Computed values

SrMgScCd, (110) thin film, thickness ≈ 8 Å, Ba substituted for the outermost Sr
functional: PBE
electronic DOS in a window of about ±0.2 eV centered on the Fermi energy: 0.997 states/eV per atom

CdMgTe2(11-20) surface (space group No. 156), 9.3 Å thick layer
functional: PBE
average nearest-neighbor distance: 2.783 Å
height difference between the highest and lowest nuclei in the film: 7.465 Å
minimum atomic pair distance r_min: 2.744 Å

Rh2S3 (space group No. 167)
functional: PBEsol
cell volume per atom: 16 Å³/atom
lab value: Rh2S3 (Pbcn): volume 15.54 Å³/atom (diffraction)

CoAuIn2Al2 (space group R-3m)
functional: r2SCAN
formation energy per atom: -0.2 eV per atom

Al3InSb3As (space group No. 160)
functional: PBE
electron effective mass m*: 0.14 m_e

HfTiSi4 (space group No. 38), Ga_Si (site 3 of 4), dopant: Ga, 25%
functional: PBE
electronic DOS in a window of about ±0.4 eV centered on the Fermi energy: 0.292 states/eV per atom

HfSSe (space group No. 156), two-dimensional crystal, number of layers: 1
functional: HSE06
remark: doubtful
electron affinity (EA): 4.8 eV

Al3Ni2 (space group R-3m)
functional: AM05
formation energy per atom: -0.3 eV per atom
lab value: Al3Ni2 (δ, P-3m1): formation enthalpy -283 kJ/mol (298 K)

SnPtTe4(100) surface (space group No. 12), 5.5 Å thick layer
functional: PBEsol
average nearest-neighbor distance: 2.750 Å
height difference between the highest and lowest nuclei in the film: 3.171 Å
minimum atomic pair distance r_min: 2.704 Å

NiO (space group Fm-3m), (110) surface, 7.2 Å film
functional: LDA
remark: doubtful
average nearest-neighbor distance: 1.943 Å
height difference between the highest and lowest nuclei in the film: 5.693 Å
minimum atomic pair distance r_min: 1.870 Å

InGa3Al2N6 (space group P3m1), neutral Ga vacancy (site 2 of 3), 36-atom cell
functional: WC
remark: doubtful: the moment doesn't fit the electron count, so bands are partly filled on this k-mesh
total spin moment m_s of the cell: 2.878 Bohr magnetons
maximum site-projected spin moment: 0.683 Bohr magnetons

chalcopyrite CuInS2 (space group I-42d)
functional: PBEsol+D3
theoretical band gap E_g: 0.0 eV
lab value: band gap 1.53 eV (bulk)

H4FeMnO4 (space group No. 10), two-dimensional crystal, 2 ML
functional: HSE06
remark: not the ground state
maximum site-projected spin moment: 4.308 Bohr magnetons

SnSiO4 (space group No. 113), V_O^0 (next to 2 Si and 1 Sn), calculated in a cell of 24 atoms
functional: PBE
mean outward relaxation of the nearest neighbours around the defect: -0.018 Å
largest displacement magnitude among host-lattice atoms: 0.597 Å

CdHg2Te3 (space group No. 3)
functional: LDA
unit-cell edge length a: 6.454 Å
length of lattice vector b: 6.453 Å
lattice parameter c: 10.17 Å

PtO2 (space group P63mc), sheet, 2 layers
functional: HSE06@PBE
theoretical band gap E_g: 3.0 eV
lab value: PtO2 (P-3m1): band gap 1.3 eV (film, optical)

ScAlO3(11-20) surface (space group No. 161), 5.1 Å thick layer
functional: PBEsol
electron affinity (EA): 2.7 eV

TiO(11-20) surface (space group No. 187), 5.6 Å thick layer
functional: PBEsol+U
E_vac − E_F: 4.0 eV
lab value: TiO (phase not stated): work function 4.7 eV (photoemission spectroscopy)

MnFeCo3Ni3 (space group No. 99), Ir_Co (next to 4 Co, 4 Mn and 4 Ni), dopant: Ir, 8.33%
functional: PBEsol
unit-cell edge length a: 3.498 Å
lattice parameter c: 6.990 Å
average of the 12 shortest interatomic distances from the doping site: 2.514 Å
change in average atomic volume: 1.346 %

In3P2As (space group No. 139)
functional: r2SCAN
unit-cell edge length a: 3.936 Å
lattice parameter c: 16.66 Å

alpha-quartz SiO2(0001) surface, 9.1 Å thick layer
functional: HSE06@PBE
VBM depth below vacuum: 9.8 eV
lab value: SiO2 (amorphous): ionisation energy 9.4 eV

ScSbSe2Te (space group R3m), sheet, 3 layers
functional: rev-vdW-DF2
remark: doubtful
E_vac − E_F: 6.3 eV

B2 MnHg, Hg_Mn^0, in the manganese-rich limit, using a cell of 32 atoms
functional: PBE
defect formation energy: 0.0 eV

InAl3(0001) surface (space group No. 194), 12.8 Å thick layer
functional: PBE
electronic DOS in a window of about ±0.2 eV centered on the Fermi energy: 0.465 states/eV per atom

CuP2(001) surface (space group No. 14), 13.9 Å thick layer
functional: PBE
remark: doubtful: the gap is so narrow that the bands may be crossed or inverted
theoretical minimum direct band gap: 0.228 eV

6H-ZnS(10-10) surface (space group No. 186), 11.1 Å thick layer
functional: PBE
VBM depth below vacuum: 5.1 eV
lab value: ZnS (phase not stated): ionisation energy 7.5 eV (photothreshold)

NaSnP(11-20) surface (space group No. 186), 7.9 Å thick layer
functional: PBE0@PBE
electron affinity (EA): 2.1 eV

SnPtS2Se2 (space group No. 156), P_Se (site 1 of 4), 1 of 12 replaced
functional: PBE+D3(BJ)
remark: doubtful
total spin moment m_s of the cell: 0.250 Bohr magnetons
maximum site-projected spin moment: 0.048 Bohr magnetons

InAlSb2(11-20) surface (space group No. 160), 9.1 Å thick layer
functional: SCAN
VBM depth below vacuum: 4.9 eV

ZrHf3O8 (space group P2/m), Cl substituting for O (site 3 of 4), 1 in 16
functional: HSE06+D3(BJ)
remark: doubtful
theoretical width of the largest electronic gap close to E_F: 3.329 eV
total spin moment m_s of the cell: 1 Bohr magnetons

NaLaOSe (space group R3m)
functional: PBE0@PBE
theoretical band gap E_g: 3.7 eV

MoSeTe (space group No. 8), two-dimensional crystal, 3 ML
functional: HSE06
theoretical minimum direct band gap: 1.140 eV